First-principles data

Calculations on TlUO3 (Pm-3m) with DFT-HSE06 yield a volume of 16.1 Å3/atom.

With r2SCAN+rVV10, we obtain for BaTcI6 (R-3m) a volume of 39.7 Å3/atom.

With DFT-r2SCAN, we obtain for LiAlO2 (lithium metaaluminate) (Pmmn) a volume of 8.0 Å3/atom. Experiment gives LiAlO2 (P41212) a volume of 10.43 Å³/atom (345 K, diffraction).

With DFT-r2SCAN, we obtain for HfTcP (P-62m) a volume of 15.1 Å3/atom.

Calculations on LaMg3As3 (R3m) with r2SCAN+rVV10 yield a volume of 25.2 Å3/atom.

With DFT-r2SCAN, we obtain for ScBC (Pmmm) a volume of 9.0 Å3/atom.

Calculations on NiCo2O4 (nickel cobaltite) (Imma) with r2SCAN+U yield a volume of 9.7 Å3/atom.

Calculations on WPO4 (Amm2) with DFT-r2SCAN yield a volume of 11.0 Å3/atom.

Calculations on KNa2NbO4 (I-42m) with DFT-r2SCAN yield a volume of 16.0 Å3/atom.

Calculations on BaNi2Ge2 (I4/mmm) with r2SCAN+rVV10 yield a volume of 19.9 Å3/atom.

Calculations on Cs2Se (caesium selenide) (P42/mnm) with rev-vdW-DF2 yield a volume of 59.2 Å3/atom.

Calculations on UV2O6 (P-1) with r2SCAN+U yield a volume of 11.5 Å3/atom.

Calculations on Rh4GeTe7 (R3) with optB86b-vdW yield a volume of 22.1 Å3/atom.

With r2SCANh, we obtain for BaZn(CO3)2 (R-3) a volume of 12.3 Å3/atom.

Calculations on NdPtSb (P63mc) with DFT-PBEsol yield a volume of 23.4 Å3/atom.

Calculations on CsThBrCl4 (P21/c) with r2SCAN+rVV10 yield a volume of 34.3 Å3/atom.

With DFT-PBE, we obtain for LaIrPtBeSi (P4/nmm) a volume of 17.2 Å3/atom.

With DFT-r2SCAN, we obtain for CsPtSn (F-43m) a volume of 39.5 Å3/atom.

With r2SCANh, we obtain for TaNbO2N2 (P-1) a volume of 10.6 Å3/atom.

With DFT-PBE, we obtain for CsKIBr (Pmma) a volume of 59.1 Å3/atom.

With r2SCAN+rVV10, we obtain for Cs2HgPb (Cmcm) a volume of 45.7 Å3/atom.

With r2SCAN+rVV10, we obtain for CrSeCl (P3m1) a volume of 21.4 Å3/atom.

With DFT-PBE, we obtain for Rh3SnB (P4/mbm) a volume of 14.2 Å3/atom.

With DFT-r2SCAN, we obtain for K2NaSn3Bi3 (P63mc) (no spin) a volume of 36.9 Å3/atom.

With DFT-r2SCAN, we obtain for CsBiF6 (cesium hexafluorobismuthate) (R-3) a volume of 18.7 Å3/atom. Experimentally, it has a volume of 18.78 Å³/atom (diffraction).

Calculations on CsPbScSe3 (Cmcm) with r2SCAN+rVV10 yield a volume of 34.6 Å3/atom.

With r2SCAN+U, we obtain for CsNi2F6 (Fd-3m) a volume of 14.6 Å3/atom.

With DFT-PBEsol, we obtain for RuO2 (P42/mnm) a volume of 10.3 Å3/atom. In experiments on it, the volume is 10.46 Å³/atom (diffraction).

Calculations on RbWF7 (P63mc) with DFT-PBE yield a volume of 28.0 Å3/atom.

Calculations on ScFe2Si2 (Pbcm) with DFT-PBEsol yield a volume of 12.7 Å3/atom. As measured, it has a volume of 13.44 Å³/atom (diffraction).

With DFT-r2SCAN, we obtain for NaPtIn2 (Cmcm) a volume of 22.0 Å3/atom.

With DFT-r2SCAN, we obtain for Ti2H (Pn-3m) a volume of 12.6 Å3/atom.